DFT results

We ran r2SCAN on KCr3S3 [Fmmm] and found that its maximum on-site magnetic moment is 2.97 μB, its magnetisation μ0M is 0.00 T, its absolute spin polarisation at the Fermi level is 0.00 % and its energy of the lowest non-ferromagnetic order relative to the ferromagnetic state is -425 meV per magnetic atom.
When Pb2CdMnS2Br4 [C2/m] is calculated with r²SCAN+U+rVV10, the maximum on-site magnetic moment is 4.45 μB, the magnetisation μ0M is 0.00 T and the energy of the lowest non-ferromagnetic order relative to the ferromagnetic state is -3.2 meV per magnetic atom.
We ran r2SCAN on Pb3NiNb3SbO13 [Cc] and found that its maximum on-site magnetic moment is 1.64 μB, its magnetisation μ0M is 0.00 T and its energy of the lowest non-ferromagnetic order relative to the ferromagnetic state is -2.2 meV per magnetic atom.
We ran r²SCAN+U on ZnV2WO6 [R3] and found that its maximum on-site magnetic moment is 2.04 μB, its magnetisation μ0M is 0.00 T and its energy of the lowest non-ferromagnetic order relative to the ferromagnetic state is -3 meV per magnetic atom.
We ran r2SCAN on Ta9MnFe10Sb10 [P-4m2] (remark: the magnetic order is undecided) and found that its maximum on-site magnetic moment is 3.74 μB, its magnetisation μ0M is 0.05 T, its absolute spin polarisation at the Fermi level is 100 % and its energy of the lowest non-ferromagnetic order relative to the ferromagnetic state is 0.0 meV per magnetic atom.
We ran r²SCAN+U on NiTe2O5 [P-1] and found that its maximum on-site magnetic moment is 1.72 μB, its magnetisation μ0M is 0.00 T and its energy of the lowest non-ferromagnetic order relative to the ferromagnetic state is -4 meV per magnetic atom.
Experimentally, MnGa2O4 (Fd-3m) has an ordered moment of 3.6 μB (cubic, for Mn, 4.2 K). When normal spinel MnGa2O4 is calculated with r²SCAN+U, the maximum on-site magnetic moment is 4.05 μB, the magnetisation μ0M is 0.00 T and the energy of the lowest non-ferromagnetic order relative to the ferromagnetic state is -24 meV per magnetic atom.
When Mo8C15O8N3Cl16 [C2] is calculated with r²SCAN+rVV10 (remark: the magnetic order is undecided), the maximum on-site magnetic moment is 0.14 μB, the magnetisation μ0M is 0.04 T and the absolute spin polarisation at the Fermi level is 1 %.
We ran r2SCAN on V2Mn5Co2Al3 [I4mm] and found that its maximum on-site magnetic moment is 3.34 μB, its magnetisation μ0M is 0.25 T and its absolute spin polarisation at the Fermi level is 15 %.
When Cs12Cu5V6O24 [P-1] is calculated with r²SCAN+U (remark: the magnetic order is undecided), the maximum on-site magnetic moment is 0.70 μB, the magnetisation μ0M is 0.01 T and the energy of the lowest non-ferromagnetic order relative to the ferromagnetic state is 0.0 meV per magnetic atom.
When Co0.75Mn0.25 (alloy, Fm-3m) is measured, the ordered moment is 0.6 μB (for Co, average moment) and the saturation moment per atom is 0.5 μB (magnetisation). When MnCo3 [I4/mmm] is calculated with r2SCAN, the maximum on-site magnetic moment is 3.34 μB, the magnetisation μ0M is 2.29 T, the absolute spin polarisation at the Fermi level is 64 % and the energy of the lowest non-ferromagnetic order relative to the ferromagnetic state is 251 meV per magnetic atom.
When Ba4Cu3O7 [Cmmm] is calculated with r²SCAN+U, the maximum on-site magnetic moment is 0.55 μB, the magnetisation μ0M is 0.01 T, the absolute spin polarisation at the Fermi level is 11 % and the energy of the lowest non-ferromagnetic order relative to the ferromagnetic state is -151 meV per magnetic atom.
When Co3ZnSi2 [P4/mmm] is calculated with r2SCAN, the maximum on-site magnetic moment is 0.75 μB, the magnetisation μ0M is 0.32 T, the absolute spin polarisation at the Fermi level is 36 % and the energy of the lowest non-ferromagnetic order relative to the ferromagnetic state is 20 meV per magnetic atom.
When MnFeB [C2/m] is calculated with r2SCAN, the maximum on-site magnetic moment is 2.55 μB, the magnetisation μ0M is 0.00 T, the absolute spin polarisation at the Fermi level is 0.00 % and the energy of the lowest non-ferromagnetic order relative to the ferromagnetic state is -5 meV per magnetic atom.
When Mn2SnS4 [Cmmm] is calculated with r2SCAN, the maximum on-site magnetic moment is 4.33 μB, the magnetisation μ0M is 0.00 T and the energy of the lowest non-ferromagnetic order relative to the ferromagnetic state is -94 meV per magnetic atom.
We ran r2SCAN on K8TaMo7O24 [P4/mmm] (remark: the magnetic order is undecided) and found that its maximum on-site magnetic moment is 0.06 μB, its magnetisation μ0M is 0.01 T, its absolute spin polarisation at the Fermi level is 1 % and its energy of the lowest non-ferromagnetic order relative to the ferromagnetic state is 0.0 meV per magnetic atom.